WC gives tetragonal W2Nb in I4/mmm, #139 a density of states within about 0.2 eV of the Fermi level of 0.393 states/eV per atom and a mean Fermi velocity of 8.392 10⁵ m/s.
AM05+SOC predicts that theta-tantalum nitride has a density of states within about 0.2 eV of the Fermi level of 0.027 states/eV per atom.
r2SCAN+D3(BJ) predicts that rhombohedral HgNaF2 in R-3m, #166 has a density of states within about 0.2 eV of the Fermi level of 0.204 states/eV per atom and a mean Fermi velocity of 4.493 10⁵ m/s.
DFT (LDA) gives tetragonal Ti2CN in P4/mmm, #123 (in the unit cell of Zr2CN) a density of states within about 0.2 eV of the Fermi level of 0.420 states/eV per atom, a mean Fermi velocity of 4.824 10⁵ m/s, a shear modulus (Hill average) of 94.22 GPa, a Young's modulus (Hill average) of 205.7 GPa, an elastic constant C11 of 244.0 GPa and an elastic constant C12 of -43.93 GPa. Experiment gives unstrained Ti2CN (alloy, Fm-3m) a Young's modulus of 430 GPa (sound velocity).